First-principles data

When Nb3Sb (Pm-3n) (-1% axial strain in the [110] direction) is calculated with DFT (PBE), the cell volume per atom is 18.4 Å³/atom. When unstrained Nb3Sb (Pm-3n) is measured, the volume is 18.19 Å³/atom (diffraction).
When MoRu2Al (Fm-3m) (under 6 GPa pressure) is calculated with DFT (PBEsol), the cell volume per atom is 13.6 Å³/atom.
When Lu2CdS4 (Fd-3m) is calculated with HSE06@PBE, the calculated minimum direct band gap is 2.088 eV. When it is measured, the band gap is 2.5 eV (powder, 300 K, optical).
We ran HSE06 hybrid DFT on ordered Hf0.5Zr0.5Se2 (P-3m1) (+1% (0001) biaxial strain) and found that its calculated minimum direct band gap is 1.640 eV.
When 1T-platinum(IV) selenide is calculated with PBE+D3(BJ), the lowest zone-center optical phonon frequency (negative if imaginary) is 160.1 cm⁻¹.
When CsPbCl3 (R3m) is calculated with GW (G₀W₀@PBE), the calculated minimum direct band gap is 3.196 eV.
When BeZn2Se3 (Immm) is calculated with MACE-MPA-0 (machine-learned potential), the lowest zone-center optical phonon frequency (negative if imaginary) is -285.2 cm⁻¹.
We ran r2SCAN meta-GGA on a nanosheet of TiSSe (uniaxial ΔL/L_0 = -1.2% along the in-plane direction orthogonal to a shortest lattice vector) and found that its lateral strain ε_lat (in-plane) is 0.229 %.
When CaCdGeP2 (P63mc) (-2% axial strain in the [11-20] direction) is calculated with DFT (PBEsol) (remark: without LO-TO splitting), the maximum zone-center phonon frequency (no LO-TO splitting) is 308 cm⁻¹.
We ran LAK on HfTi2NiSi4 (Pm) (-3% biaxial strain in the (010) plane) and found that its electronic density of states near the Fermi level (within about 0.2 eV) is 0.450 states/eV per atom.
When LiVF4 (I41/a) (NSP calculation) is calculated with revPBE (remark: doubtful: it relaxed to a cell whose proportions differ from the given one's by over 8%), the calculated energy band gap is 0.00 eV.
We ran rVV10 on B4N3Sb (C2/m) and found that its heat of formation is -0.67 eV per atom.